Task: estimate the LDA result for Ga2Si2O7 (Fd-3m).
Answer: atomic volume 8.5 Å³ per atom

Q: What does PET-MAD-S 1.6+D3(BJ) (machine-learned potential) give for ZnGa2GeN4 (I-42m) (+4.5% (001) biaxial strain)?
A: The atomic volume is 11.6 Å³ per atom.

Task: estimate the PET-OMAD-S (machine-learned potential) result for CsTlSe (P4/nmm).
Answer: atomic volume 36.5 Å³ per atom

Task: estimate the PBEsol result for Rb3CdH5 (I4/mcm) (+0.8% (001) biaxial strain).
Answer: atomic volume 20.8 Å³ per atom

Task: estimate the r2SCAN result for YPbGe (Pm).
Answer: atomic volume 25.1 Å³ per atom

Q: What does PBEsol+D3(BJ) give for ordered Mg0.5Cd0.5S (P-4m2)?
A: The atomic volume is 23.3 Å³ per atom.

Task: estimate the SG4 result for Ti3InN (Pm-3m).
Answer: atomic volume 14.3 Å³ per atom

Task: estimate the PBEsol result for ZrNbAl3Ga (R3m).
Answer: atomic volume 16.2 Å³ per atom

Q: What does rev-vdW-DF2 give for 3R-MoTe2 (R3m) (+1.5% (0001) biaxial strain)?
A: The atomic volume is 26.2 Å³ per atom.
Experimentally, unstrained MoTe2 (P63/mmc) has a volume of 24.96 Å³/atom (diffraction).

Task: estimate the MACE-MPA-0 (machine-learned potential) result for Ni6Ga4AlTl (I4/mmm).
Answer: atomic volume 13.1 Å³ per atom

Task: estimate the PBEsol result for ordered Ba0.5Sr0.5Te (R3m).
Answer: atomic volume 38.9 Å³ per atom

Q: What does optB86b-vdW give for W2Rh3Zn (P4/mmm)?
A: The atomic volume is 14.3 Å³ per atom.

Task: estimate the mBEEF result for La2SrIn (P4/mmm) (remark: doubtful: it relaxed to a cell whose proportions differ from the given one's by over 8%).
Answer: atomic volume 39.3 Å³ per atom

Q: What does PBEsol give for Al2NP (R3m)?
A: The atomic volume is 14.9 Å³ per atom.

Task: estimate the PET-OMAD-S (machine-learned potential) result for Mg3Zr (P4/mmm).
Answer: atomic volume 21.7 Å³ per atom

Task: estimate the r2SCAN result for Ru7Al (Fmm2).
Answer: atomic volume 13.6 Å³ per atom